First-principles data

| Formula | Space group | System | Method | Remark | Result | expt. |
|---|---|---|---|---|---|---|
| δ-hafnium nitride | - | (001) surface, d_slab = 9.1 Å | PW91 | doubtful: it includes the strain energy of another functional's geometry | surface energy 1.5 J/m2 | - |
| CoFe | R-3m, No. 166 | - | MEAM (force field) | - | volume 12 Å³/atom | CoFe (Pm-3m): volume 11.66 Å³/atom (diffraction) |
| calcium copper oxychloride (Ca2CuO2Cl2) | I4/mmm, No. 139 | - | PBEsol | - | volume 16 Å³/atom | volume 15.99 Å³/atom (diffraction) |
| InAlS3 | R-3, No. 148 | (10-10) surface, d_slab = 7.3 Å | SCAN | doubtful: it includes the strain energy of another functional's geometry | surface energy 0.3 J/m2 | - |
| BN | - | Si substituting for B in a sheet, 6.25% Si | HSEsol | - | computed widest gap near the Fermi level 2.797 eV; computed gap between filled and empty levels 2.797 eV; net spin moment of the cell 1 μB; largest spin moment on one atom 0.256 μB | - |
| ilmenite-type MnGeO3 | R-3 | Au substituting for Mn, 1 in 8 | vdW-DF-C09 | - | net spin moment of the cell 4.055 μB; largest spin moment on one atom 4.476 μB | - |
| ordered In0.5Ga0.5Sb | P3m1, No. 156 | (11-20) surface, d_slab = 8.9 Å | PBEsol | - | mean distance to the nearest neighbour 2.679 Å; distance between the film's outermost nuclei 7.532 Å; shortest distance between two atoms 2.613 Å | - |
| ordered W0.6Mo0.4 | C2/m, No. 12 | (110) surface, d_slab = 4.2 Å | PBE | - | density of states within about 0.2 eV of the Fermi level 1.024 states/eV per atom | - |
| InGa5Se4S2 | Cm | sheet, 1 layer | LDA | doubtful | electron affinity 4.1 eV | - |
| Pb2ZrHfO6 | Pmm2, No. 25 | - | PBEsol | - | volume 14 Å³/atom | - |
| antiferrodistortive strontium titanate | - | neutral antisite titanium on the strontium sublattice, 40-site supercell | PBEsol | doubtful: the moment doesn't fit the electron count, so bands are partly filled on this k-mesh | net spin moment of the cell 0.558 μB; largest spin moment on one atom 0.738 μB | - |
| Pt2Ni5 | R-3m, No. 166 | - | EAM (force field) | - | bulk modulus 182 GPa | - |